Computed values

1. MoReS4 (space group P-6m2): LDA formation energy -0.9 eV per atom
2. orthorhombic Fe2OF3 (space group #63), +1% biaxial strain in the (001) plane, other dimensions held: PBE (remark: not the ground state) largest spin moment on one atom 3.949 μB, energy relative to the unstrained cell 1.178 meV/atom, mean in-plane stress, positive in tension 2.130 GPa
3. Bi2Se2Te, ultrathin sheet, +0.8% biaxial strain in its plane: HSE06@PBE ionization potential 6.2 eV
4. rock-salt CdSe, +2.4% uniaxial strain along [111]: PBEsol volume 23 Å³ per atom [lab value: unstrained CdSe (P63mc): volume 28.05 Å³/atom (diffraction)]